First-principles data

MgPSe₃, S_Se in a sheet, 1 in 24 / HISS / calculated largest gap near E_F: 3.662 eV / calculated HOMO-LUMO gap: 3.662 eV
Sn₄Ge₄SeSTe₆ [Pm, no. 6] / hybrid DFT (HSE06) / calculated E_gap: 0.43 eV
Ta2NbSb [P42/mmc], neutral Ta-on-Sb antisite, 32-atom cell / DFT (r2SCAN) / mean outward displacement of first-shell atoms from the defect site: -0.024 Å / largest host-atom relaxation distance: 0.029 Å
Ta₃V₄Sn [P4/mmm, no. 123], neutral Sn_V, 32-atom cell, from the pure elements / PET-OMAD-S (machine-learned potential) / defect formation enthalpy ΔH_f: 1.02 eV
SrHOI [P6₃mc, no. 186], (112̄0) facet, 6.3 Å film / DFT (r2SCAN) / CBM depth below vacuum: 1.59 eV
RuIrNi₂Al₄ [R3̄m, no. 166], (112̄0) facet, 10.4 Å film / hybrid DFT (HSE06) (remark: doubtful: it includes the strain energy of another functional's geometry) / surface formation energy: 1.78 J m-2
B27 TiSi, Ag_Si, 1 in 16 / DFT-PBEsol / ΔE_sub: 2.57 eV
V2GaC [P63/mmc], (10-10) surface, 10.0 Å film / DFT (r2SCAN) / near-Fermi-level density of states (DOS, window half-width ≈ 0.2 eV): 0.730 states/eV per atom
NbRu₂Fe [P4/mmm, no. 123] / DFT (LDA) / near-Fermi-level density of states (DOS, window half-width ≈ 0.4 eV): 1.002 states/eV per atom / spin polarisation near the Fermi level: -33.61 % / largest single-site spin moment (m_max): 2.910 μB
NaCl-type SnSe, I_Se, 1 in 16 / DFT (r2SCAN) (remark: doubtful: the cells may differ in a second way, such as a distortion that only some of them made, so their differences needn't come from the stated change) / ΔE_sub: 0.67 eV
Ta₂Mo₂Se₅Te₃ [P3m1, no. 156], I_Te (site 1 of 3), 1 in 9 / r2SCAN+rVV10 / ΔE_sub: -0.36 eV
InAlAsSb [P3m1, no. 156], (112̄0) facet, 10.8 Å film / WC / calculated E_gap: 0.93 eV
IrSbTe [P2₁3, no. 198] / hybrid DFT (HSE06) / volume: 21.9 Å^3/atom
HfZrSn2S8 [C2/m], neutral S vacancy (next to 1 Hf, 1 Sn and 1 Zr), 24-atom cell, from the pure elements / optB88-vdW / defect formation enthalpy ΔH_f: 1.81 eV
HfAgZn, (11-20) film, about 9 Å thick, with Mg for the outermost Ag / DFT-PBEsol / near-Fermi-level density of states (DOS, window half-width ≈ 0.2 eV): 0.687 states/eV per atom
TaW₂MoP₄ [P3m1, no. 156], Sb_P (next to 3 Mo and 3 W), 1 in 16 / DFT (LDA) (remark: doubtful: it includes the strain energy of another functional's geometry) / ΔE_sub: 2.94 eV
TeAsCl, sheet / HISS (remark: doubtful) / CBM depth below vacuum: 5.07 eV
YMn2GeSi, (100) film, about 8 Å thick, with Cr for the outermost Mn / HSE03 (remark: doubtful) / WF: 4.14 eV
Nb₅Mo₄ [I4/mmm, no. 139], (110) facet, 20.4 Å film / hybrid DFT (HSE06) / WF: 4.59 eV
AuNbS₃ [Cmcm, no. 63], neutral V_Au, 30-atom cell, from the pure elements / DFT (r2SCAN) / defect formation enthalpy ΔH_f: 0.51 eV
Ca₂Pt₃CuGa₄ [P4̄m2, no. 115], neutral V_Ga (site 1 of 3), 30-atom cell / DFT-PBEsol / near-Fermi-level density of states (DOS, window half-width ≈ 0.4 eV): 0.466 states/eV per atom
NdSbTe [P4/nmm, no. 129], (001) facet, 9.2 Å film / r2SCAN+SOC (remark: doubtful: the cells may be in different spin or electronic states, so their differences needn't come from the stated change) / net spin moment: 1.00 μ_B/atom
TaNbWMo₃ [P2₁/m, no. 11], (001) facet, 8.5 Å film / HSEsol / calculated E_gap: 0.00 eV
Li₈Pb₃ [C2/m, no. 12] / SevenNet-0 (machine-learned potential) / volume: 19.1 Å^3/atom [measured: Li8Pb3 (R-3m): volume = 19.03 Å³/atom (diffraction)]